GGA-PBEsol run on Co1 Cu1 Ti1 W1 (No. 6) finished: net moment = 0.03 μB per atom
PET-OMat-S (machine-learned potential) run on HfIr (P4/mmm) finished: volume = 17.5 Å³ per atom
MGGAC run on F1 H1 La2 S2 (No. 40) finished: theoretical band gap = 2.91 eV
SevenNet-l3i5 (machine-learned potential) run on CrBiSe2 (R-3m) finished: elastic constant C11 = 78.01 GPa, elastic constant C12 = 51.68 GPa, elastic constant C13 = 42.20 GPa, elastic constant C33 = 141.9 GPa, elastic constant C44 = -7.13 GPa, highest zone-centre vibration of the computed cell = 286.8 cm⁻¹
r²SCAN run on copper germanium telluride (Cu2GeTe3) (No. 8), chemically ordered, Cm finished: volume = 27.0 Å³ per atom
LDA run on Co1 Fe6 Ni1 Pt2 (No. 99) finished: density of states within about 0.2 eV of the Fermi level = 0.907 states/eV per atom, spin polarisation near the Fermi level = -40.79 %, largest spin moment on one atom = 2.852 μB
GGA-PBEsol run on rubidium lead trichloride (RbPbCl3) (No. 148), ε_biax = +0.8% in the (11-20) plane finished: theoretical band gap = 3.60 eV
r²SCAN run on Ba1 Ge1 Ir1 O6 (No. 149) finished: spin polarisation near the Fermi level = 79.95 %, largest spin moment on one atom = 1.535 μB
r²SCAN run on Mo1 Pt1 S6 Sn1 (No. 156) finished: theoretical band gap = 0.00 eV
r²SCAN run on W1 Zr8 (No. 139) finished: lattice constant a = 10.84 Å, lattice constant c = 3.404 Å, density = 7.592 g/cm³, mean distance to the nearest neighbour = 2.969 Å, shortest distance from Zr to its first shell of neighbours = 2.887 Å, longest distance from Zr to its first shell of neighbours = 3.773 Å
GGA-PBEsol run on Au2 Cd1 La1 Zn2 (No. 164) (remark: doubtful: it relaxed to a cell whose proportions differ from the given one's by over 8%) finished: energy of formation = -0.47 eV per atom
GGA-PBEsol run on Pt1 W3 (No. 223), at the lattice parameters of V3Pt finished: longitudinal speed of sound in a polycrystal = 5.945 km/s, transverse speed of sound in a polycrystal = 2.779 km/s, elastic Debye temperature = 391.8 K
PBEsol+DMFT run on IrPd2 (I4/mmm), at 12 GPa finished: largest lasting moment of a d shell in the paramagnet = 0.054 μB, largest instantaneous moment of a d shell = 0.768 μB, mass enhancement of the quasiparticles = 1.055
GGA-PBEsol run on Co1 Cu3 O8 Pd4 (No. 166) finished: lattice constant a = 5.782 Å, lattice constant c = 17.79 Å, density = 7.769 g/cm³, mean distance to the nearest neighbour = 1.921 Å
MS1 run on Ni3 O6 Pt1 (No. 146) (remark: not the ground state; doubtful: the gap is so narrow that the bands may be inverted) finished: mean electron mass = 0.74 electron masses
r²SCAN run on zinc zirconate (ZnZrO3) (No. 140) finished: mean electron mass = 0.28 electron masses
LDA run on C1 Zr3 (No. 182) (remark: doubtful: the average over energy may be far from the value at the Fermi level itself, and can even change the other way) finished: density of states within about 0.2 eV of the Fermi level = 0.979 states/eV per atom
HSE06 run on ordered Mg0.25Zn0.75S0.25Te0.75 (No. 38), uniaxial [100] strain of +1% finished: theoretical smallest direct gap = 1.429 eV, hole mass (harmonic mean over directions) = 0.330 m_e, energy relative to the unstrained cell = 0.419 meV/atom, uniaxial stress, positive in tension = 0.550 GPa
r²SCAN run on ZnBi2 (P-3m1), +5.4% shear strain between [1-100] and [0001] finished: mean distance to the nearest neighbour = 2.789 Å, shortest distance from Bi to its first shell of neighbours = 2.789 Å, longest distance from Bi to its first shell of neighbours = 3.120 Å
r²SCAN run on Ge1 Ni1 V1 (No. 187) finished: reflectance at 589 nm = 47.44 %, refractive index at 589 nm = 3.553, refractive index at 193 nm = 1.870, extinction coefficient at 193 nm = 2.148
r²SCAN run on germanium diphosphide (GeP2) (No. 205) finished: reflectance at 589 nm = 50.31 %, refractive index at 589 nm = 3.926, extinction coefficient at 589 nm = 2.709, refractive index at 193 nm = 1.370, extinction coefficient at 193 nm = 3.008
r²SCAN run on Mo1 Nb1 (No. 65) finished: volume = 16.7 Å³ per atom
r²SCAN run on N4 Ti3 Y1 (No. 194) finished: elastic constant C33 = 497.0 GPa, elastic constant C44 = 179.8 GPa, Poisson's ratio (Hill average) = 0.222, longitudinal speed of sound in a polycrystal = 9.230 km/s, transverse speed of sound in a polycrystal = 5.519 km/s, elastic Debye temperature = 830.1 K
r2SCAN+SOC run on Sc4 Se3 Sn1 (No. 65), ε_biax = -1.5% in the (010) plane finished: density of states within about 0.2 eV of the Fermi level = 0.438 states/eV per atom
r²SCAN run on Al1 As3 Ga2 (No. 119), under biaxial strain of +2.4% in the (001) plane, other dimensions fixed (remark: without LO-TO splitting) finished: top optical phonon = 361 cm⁻¹
GAM run on vanadium phosphide (VP) (No. 109) finished: volume = 11.9 Å³ per atom [experimental value: VP (P63/mmc): volume 13.62 Å³/atom (diffraction)]
GGA-PBEsol run on ordered Rb0.5K0.5CuC2 (No. 115), external pressure of 6 GPa finished: volume = 18.2 Å³ per atom
PET-OMat-S (machine-learned potential) run on Cu1 Pd1 Ti4 (No. 123) finished: volume = 15.8 Å³ per atom
LDA run on monoclinic CaGe2O5 finished: theoretical smallest direct gap = 2.701 eV
MACE-MPA-0 (machine-learned potential) run on Al4 Mn1 Ru5 (No. 123) finished: lowest optical phonon at the zone centre (negative if imaginary) = 80.94 cm⁻¹
MGGAC run on Au3NbSeTe3 (R3m) finished: mean electron mass = 1.18 electron masses
vdW-DF run on CrB-type scandium monosilicide finished: density of states within about 0.2 eV of the Fermi level = 0.547 states/eV per atom, mean Fermi velocity = 4.077 10⁵ m/s